Sn4Ge9Si3 in P3m1, #156, -1.5% uniaxial strain parallel to [0001] / GFN1-xTB (tight binding) / cell volume per atom: 25.6 Å³/atom
SnGeSi2N4 in I-4 / PBEsol / theoretical density: 5.023 g/cm^3 / mean nearest-neighbour distance: 1.925 Å / unit-cell parameter a: 5.173 Å / unit-cell edge length c: 7.498 Å / mean bond length between the Sn site and its 4 nearest neighbours: 2.500 Å
CdHg3S2Se2 in P3m1, #156 / Stillinger-Weber (force field) (remark: without LO-TO splitting) / highest-frequency Γ mode without LO–TO splitting: 357 cm^-1
CuAlGeSe4 in I-4, #82, +2% (100) biaxial strain, out-of-plane dimension fixed / vdW-DF-C09 / orientationally averaged effective hole mass (harmonic average): 0.294 mₑ
Zr3Fe4Sb2 in P-62m, #189, under an applied pressure of 3 GPa / PBE / near-Fermi-level density of states (DOS, window half-width ≈ 0.2 eV): 0.786 states/eV per atom
WAs2 in P6_222, #180 / r2SCAN / near-Fermi-level density of states (DOS, window half-width ≈ 0.2 eV): 0.481 states/eV per atom
ZrTiO4 in P2_1, #4, ε = +3% along [010], all other strain components zero / LDA / strain energy per atom: 11.29 meV per atom / uniaxial normal stress (compression negative): 11.81 GPa
Sr2InNbS6 in Pmm2, #25, lattice parameters set to Sr2InVS6 values / PBEsol / calculated band gap: 0.21 eV
cubic BAs in F-43m, -2.4% biaxial strain in the (001) plane / GFN1-xTB (tight binding) / cell volume per atom: 12.6 Å³/atom; vs lab value: unstrained BAs (F-43m): volume = 13.63 Å³/atom (diffraction)
Sc2Y3AlN6 in P2/m, #10 / PBE / theoretical density: 5.100 g/cm^3 / mean nearest-neighbour distance: 2.278 Å / unit-cell parameter a: 5.732 Å / cell length b: 3.291 Å / unit-cell edge length c: 8.072 Å / conventional-cell β: 90.71 degrees
2H-AgGaO2 in P63/mmc / PBE / static relative permittivity: 11.6
NbSiC2 in R3m, #160 / r²SCAN+rVV10 (remark: doubtful: it includes the strain energy of another functional's geometry) / formation enthalpy: 0.03 eV per atom
ZnGeN2 in Ima2, #46 / r2SCAN / d_max from Zn to its first coordination shell: 2.046 Å
Fe4TiMnO8 in Imm2 / PBE+U / magnetic moment per atom: 0.21 μB/atom
RhCo in P-6m2, +1.5% biaxial strain in the (11-20) plane, other dimensions held / PBEsol / magnetic moment per atom: 1.23 μB/atom
Zn6S3SeTe2 in P3m1, #156 / LDA / cell volume per atom: 21.6 Å³/atom